formula, symmetry, system, method, remark, result, measured
SiGe, Pmma, -0.8% uniaxial strain along [001], PET-MAD-S 1.6 (machine-learned potential), without LO-TO splitting, top zone-centre optical mode 483 cm-1, "Si0.5Ge0.5 (diamond-type random alloy, Fd-3m): highest zone-centre phonon = 490 cm⁻¹ (film, 300 K, Raman scattering)"
trigonal Ga1 In2 S4, #156, -, vdW-DF-C09, -, volume 24.1 Å³/atom, -